Computed values

## Hf6NiBi2 (P-62m, no. 189)
HSEsol results
D(E) averaged from about 0.2 eV below to about 0.2 eV above EF: 0.433 states/eV per atom

## Tl2MoBr5I (I4mm)
mBEEF results
D(E) averaged from about 0.2 eV below to about 0.2 eV above EF: 0.249 states/eV per atom
spin polarisation near the Fermi level: 99.99 %
maximum local spin moment: 1.782 μ_B

## diiron boride (I4/mcm, no. 140)
WC results
D(E) averaged from about 0.2 eV below to about 0.2 eV above EF: 0.851 states/eV per atom
spin polarisation near the Fermi level: -8.49 %
maximum local spin moment: 1.667 μ_B
experiment: ordered moment = 1.9 μB (tetragonal CuAl2-type, for Fe)

## CuZnGa2 (Cmcm, no. 63), -2% biaxial strain parallel to (010)
HSE12+SOC results
D(E) averaged from about 0.2 eV below to about 0.2 eV above EF: 0.226 states/eV per atom
strain energy: 5.715 meV atom⁻¹
half-trace of the in-plane stress tensor (compression negative): -2.389 GPa

## Ga4Se3S2 (C2/m, no. 12)
DFT (LDA) results
D(E) averaged from about 0.2 eV below to about 0.2 eV above EF: 0.200 states/eV per atom

## ZnGa2GeO6 (P-6m2, no. 187)
AM05 results
D(E) averaged from about 0.2 eV below to about 0.2 eV above EF: 0.065 states/eV per atom

## Ti2V2Si2C (Cm), at 9 GPa
DFT (LDA) results
D(E) averaged from about 0.2 eV below to about 0.2 eV above EF: 0.659 states/eV per atom

## ZrPdGe4 (P2/m, no. 10)
OFR2 results
D(E) averaged from about 0.2 eV below to about 0.2 eV above EF: 0.452 states/eV per atom

## Hf2Pt2Co2ZnGa (P-4m2, no. 115), uniaxial strain ∥ [110]: +2.25%, transverse dimensions constant
DFT-r2SCAN results
D(E) averaged from about 0.2 eV below to about 0.2 eV above EF: 0.237 states/eV per atom
spin polarisation near the Fermi level: 92.48 %
maximum local spin moment: 1.500 μ_B

## Rh3IrAl4 (P4/mmm, no. 123), pressurized to 5 GPa
HSE12s results
D(E) averaged from about 0.2 eV below to about 0.2 eV above EF: 0.158 states/eV per atom

## FeIr2Ga3 (P4/mmm, no. 123), keeping the FeCo2Ga3 lattice
DFT-PBEsol results
D(E) averaged from about 0.2 eV below to about 0.2 eV above EF: 0.282 states/eV per atom
polycrystalline shear modulus in the Voigt-Reuss-Hill approximation: 166.1 GPa
isotropic Young's modulus in the Voigt–Reuss–Hill (VRH) scheme: 438.4 GPa
C11: 598.3 GPa
C12: 304.4 GPa
C13: 311.8 GPa

## InMgSb (R3m, no. 160)
rMS-RPBEl results
D(E) averaged from about 0.2 eV below to about 0.2 eV above EF: 0.333 states/eV per atom

## TiCr4Mo2 (R-3m)
DFT-PBEsol results
D(E) averaged from about 0.2 eV below to about 0.2 eV above EF: 0.561 states/eV per atom

## LiPd2 (Fd-3m, no. 227)
DFT-PBEsol results
D(E) averaged from about 0.2 eV below to about 0.2 eV above EF: 0.458 states/eV per atom
polycrystalline shear modulus in the Voigt-Reuss-Hill approximation: 53.51 GPa
isotropic Young's modulus in the Voigt–Reuss–Hill (VRH) scheme: 137.8 GPa
C11: 157.0 GPa
C12: 84.07 GPa
C44: 69.20 GPa

## ordered YAs0.5Sb0.5 (P3m1, no. 156), pressurized to 6 GPa
N12-SX results
D(E) averaged from about 0.2 eV below to about 0.2 eV above EF: 0.126 states/eV per atom

## Ti2InN MAX phase
TPSS results
D(E) averaged from about 0.2 eV below to about 0.2 eV above EF: 0.550 states/eV per atom